DFT (LDA) predicts that an ultrathin sheet of monoclinic WMoS2Se2 in Cm (thickness of 2 layers) has a calculated band gap of 1.1 eV. In experiments on WMoS2Se2 (alloy, P63/mmc), the optical gap is 1.74 eV (nanostructure, UV-Vis absorbance).
PBE0@PBE predicts that monoclinic hafnium zirconium oxide HfZrO4 (010) in Pc (film thickness 15.7 Å) has a calculated band gap of 6.4 eV.